First-principles data

PBEsol predicts that cotunnite-type PbF₂ has a lattice constant a of 6.392 Å, a b of 3.857 Å and a unit cell dimension c of 7.644 Å. Experimentally, it has a = 6.427, b = 3.891, c = 7.636 Å (diffraction, on the paper's own axes).